DFT results

According to GGA-PBE, a sheet of SnSSe (remark: doubtful) has an electron affinity of 5.19 eV.

At the r2SCAN+D3(BJ) level, niobium tetrabromide (C2/m, monoclinic) (ε_biax = +4.5% in the (100) plane) shows a lattice constant a of 12.36 Å, a lattice constant b of 7.484 Å, a lattice constant c of 9.060 Å, a density of 4.560 g/cm³, a mean distance to the nearest neighbour of 2.541 Å and a shortest distance from Br to its first shell of neighbours of 2.462 Å. In experiments on NbBr4 (C2/m), b = 7.182 Å (298 K, powder X-ray diffraction, on the paper's own axes). In experiments on unstrained NbBr4 (orthorhombic), the density is 4.65 g/cm³.

At the LDA level, F₄HgMg (Cmmm, orthorhombic) (ε_biax = +0.8% in the (100) plane) shows a volume of 13.3 Å³ per atom.

According to LDA, As₃GaPSb₃ (Pmm2, orthorhombic) (remark: without LO-TO splitting) has a top optical phonon of 301 cm⁻¹.

According to GGA-PBEsol, Al₂In (I4/mmm, tetragonal) (at 12 GPa) has a density of states within about 0.2 eV of the Fermi level of 0.397 states/eV per atom.

At the LDA (VWN) level, Cd₂MnRh (Fm3̄m, cubic) (at 3 GPa) shows a density of states within about 0.2 eV of the Fermi level of 0.618 states/eV per atom, a mean Fermi velocity of 4.421 10⁵ m/s, a spin polarisation near the Fermi level of -31.10 % and a largest spin moment on one atom of 3.623 μB.

At the GGA-PBEsol level, CaCl₅Ti (C2/c, monoclinic) (+1.5% strain along [001], no Poisson relaxation) shows a net moment of 0.14 μB per atom.

According to MACE-MPA-0 (machine-learned potential), CoF₄Li (P2₁/c, monoclinic) (+1% uniaxial deformation along [100]) (remark: not the ground state) has a volume of 11.8 Å³ per atom. In the lab, unstrained CoF4Li (P21/c) shows a volume of 10.61 Å³/atom (diffraction).